orthorhombic Mn-Pt compound MnPt5 (No. 65), (010) plane strained biaxially by -2%
functional: GGA-PBEsol
volume per atom: 14.5 A^3/atom

rock-salt PbTe (Fm-3m)
functional: PET-OMAD-S (machine-learned potential)
volume per atom: 33.4 A^3/atom
lab value: volume = 33.90 Å³/atom (diffraction)

rhombohedral Ba-Ir compound BaIr (No. 166)
functional: GGA-PBEsol
remark: doubtful
Drude ħω_p (c-axis component): 1.683 eV

monoclinic Ca3Sn2PbTe6 (calcium tin lead telluride) (No. 12)
functional: evGW0@r2SCAN
calculated direct band gap: 0.743 eV

Ga2AlPBi2 (Imm2)
functional: PBEsol+D3(BJ)
density of electronic states g(E) within roughly 0.2 eV on either side of the Fermi level: 0.061 states/eV per atom

Ca2Zn3STe4 (R3m)
functional: GGA-PBEsol
formation energy per atom: -0.84 eV atom⁻¹

Hf2MoC3 (C2/m)
functional: r2SCAN+SOC
volume per atom: 11.7 A^3/atom

tetragonal Sc-Ta-Ag compound ScTaAg (No. 129)
functional: r²SCAN
density of electronic states g(E) within roughly 0.2 eV on either side of the Fermi level: 0.680 states/eV per atom
orientationally averaged unscreened plasma frequency: 3.552 eV
in-plane Drude plasma frequency: 3.562 eV
Drude ħω_p (c-axis component): 3.532 eV
orientation-averaged ρλ product: 18.82 10⁻¹⁶ Ω m²
product of resistivity and electron mean free path in the ab plane: 17.82 10⁻¹⁶ Ω m²

cubic elemental silicon (No. 206), (001) plane strained biaxially by -2%
functional: SCC-DFTB (tight binding)
volume per atom: 18.0 A^3/atom
lab value: unstrained Si (Ia-3): volume = 18.26 Å³/atom (diffraction)

trigonal Al2In4PSb5 (No. 156), (0001) plane strained biaxially by +3%
functional: r²SCAN
cell parameter a: 4.585 angstrom
unit cell dimension c: 21.80 angstrom
mass density: 4.824 g/cm³
mean distance to the closest neighbouring atom: 2.733 angstrom
shortest In nearest-neighbour distance: 2.578 angstrom
distance from indium to the furthest atom in its first coordination sphere: 2.853 angstrom

monoclinic InGa3As4 (indium gallium arsenide) (No. 6)
functional: HSE
volume per atom: 24.3 A^3/atom

orthorhombic Ca-Cu-In compound Ca2Cu2In (No. 71)
functional: GGA-PBEsol
density of electronic states g(E) within roughly 0.2 eV on either side of the Fermi level: 0.454 states/eV per atom